MgSn2P2 [R-3m] by DFT (PBEsol) -> c33 80.04 GPa, c44 38.72 GPa, Poisson's ratio (Hill) 0.274, vL (polycrystal) 4.512 km s⁻¹, aggregate shear-wave velocity VS 2.516 km s⁻¹, elastic-constant Debye temperature TD 298.4 K
beta-PdCu by DFT (PBEsol) -> N(E) within ~0.2 eV of EF 0.994 states/eV per atom, average vF 3.015 10⁵ m/s
Mn3Al2Sn [Cmmm] by DFT (PBEsol) -> cell volume per atom 13.9 Å³ per atom
Mn3FePt4 [P4/mmm] by HISS (remark: not the ground state) -> cell volume per atom 15.1 Å³ per atom
TaMoCN [P3m1], +0.5% biaxial strain parallel to (0001) by DFT (r2SCAN) -> cell volume per atom 10.8 Å³ per atom
Pb5CdSe3Te3 [P3m1], -1.5% biaxial strain parallel to (11-20) by GFN1-xTB (tight binding) -> cell volume per atom 27.4 Å³ per atom
In4Sn4BiSb3 [P3m1] by hybrid DFT (HSE06) -> computed band gap Eg 0.00 eV
cupric molybdate-III, +2% biaxial strain parallel to (001) by vdW-DF-cx+U -> maximum local spin moment 0.712 μ_B
W4Mo3 [R-3m] by hybrid DFT (HSE06) (remark: doubtful: it includes the strain energy of another functional's geometry) -> heat of formation 0.00 eV per atom
VAu [P4/mmm], uniaxial [001] strain of +3%, laterally clamped by DFT (r2SCAN) -> average vF 3.498 10⁵ m/s, strain energy per atom 9.633 meV/atom, axial stress under uniaxial loading (tensile positive) 6.806 GPa
TaIrNi2 [P4/mmm] by DFT (r2SCAN) -> elastic-constant Debye temperature TD 407.8 K
IrSn2 [Fm-3m], under biaxial strain of +1.5% in the (110) plane, other dimensions fixed by DFT (LDA) -> computed band gap Eg 0.00 eV [experiment: unstrained IrSn2 (Fm-3m): band gap = 0 eV (a metal, no gap)]
C4H12I4N2 [P-1], 8 GPa by hybrid DFT (HSE06) (remark: doubtful: the cell isn't fully relaxed) -> cell volume per atom 11.1 Å³ per atom [experiment: C4H12I4N2 (P-1) at ambient pressure: volume = 14.31 Å³/atom (85 K, diffraction)]
C3H5NSe2 [P-1] by rVV10 -> hole conductivity effective mass (directional harmonic mean) 1.548 mₑ, polycrystalline shear modulus in the Voigt-Reuss-Hill approximation 5.54 GPa, isotropic Young's modulus in the Voigt–Reuss–Hill (VRH) scheme 14.06 GPa, Poisson's ratio (Hill) 0.270
MoVS2Se2 [P-6m2] by DFT (LDA) -> magnetic moment 0.06 Bohr magnetons per atom
Zr2TaMn3 [P4/mmm] by WC -> N(E) within ~0.2 eV of EF 0.929 states/eV per atom, spin polarisation near the Fermi level -19.52 %